At the GGA-PBE level, TaFeB [P6̄2m] (non-spin-polarized) shows a calculated band gap of 0.0 eV.
According to r²SCAN, Cs₂AlH₃ [P6₃mc] has a calculated band gap of 1.9 eV.
At the r²SCAN level, BaSrMn₂P₄ [Amm2] shows a calculated band gap of 0.4 eV.
According to r²SCAN, Li4NiN2 [Cm] has a calculated band gap of 0.7 eV.
At the r2SCAN+U level, Mg₃Co₂Fe₂O₈ [C2/m] shows a calculated band gap of 0.7 eV.
According to r2SCAN+U, TlNbF₆ [R3̄] (non-spin-polarized) has a calculated band gap of 4.5 eV.
According to r2SCAN+D4, C2H3NCl4 [P21/m] has a calculated band gap of 3.3 eV.
As measured, BiI (C2/m) has a band gap of 0.14 eV (ARPES on cleaved). At the HSE level, BiI [P2₁/m] shows a calculated band gap of 1.5 eV.
At the HSE level, KNa3Cl4 [Pm-3m] shows a calculated band gap of 6.3 eV.
According to PBE0, SrThF₆ [P6̄] has a calculated band gap of 10.0 eV.
As measured, YNbO4 (monoclinic fergusonite, C2/c) has a band gap of 4.55 eV (powder, UV-vis diffuse reflectance). At the HSE level, YNbO₄ [P2/c] shows a calculated band gap of 5.0 eV.
Experimentally, KHgSb (P63/mmc) has a band gap of 0.2 eV (roughly, an indirect gap, at 10 K, by angle-resolved photoemission, on a single crystal). At the HSEsol level, KHgSb [P6₃/mmc] shows a calculated band gap of 0.0 eV.
According to HSE, ordered Ba₀.₈Ca₀.₂O [R3̄m] has a calculated band gap of 3.4 eV.
According to HSE, Nd₂O₂Te [I4/mmm] (remark: 4f levels left out) has a calculated band gap of 2.3 eV.
According to r²SCAN, Na2(NO2)(NO3) [P1] has a calculated band gap of 3.0 eV.
At the HSE level, Cr2TaNbO8 [Imm2] shows a calculated band gap of 3.6 eV.
According to r²SCAN, Si₃KrO₆ [R3̄m] has a calculated band gap of 6.4 eV.
At the HSE level, SrCaMgP₂ [Cmc2₁] shows a calculated band gap of 2.1 eV.
According to HSE, Cu₂Be₃Se₄ [P4̄m2] has a calculated band gap of 2.6 eV.
According to r²SCAN, Li₂Fe₁₁Pd₃N₄ [C2/m] has a calculated band gap of 0.0 eV.
At the r²SCAN level, Li₄SnO₄ [Cmcm] shows a calculated band gap of 3.4 eV.
According to evGW0, SiPN₃ [P2₁] has a calculated band gap of 6.8 eV.
At the HSE level, RbAu₂As [I4₁/amd] shows a calculated band gap of 1.0 eV.
At the HSE level, BeB₂O₄ [Pna2₁] shows a calculated band gap of 10.4 eV.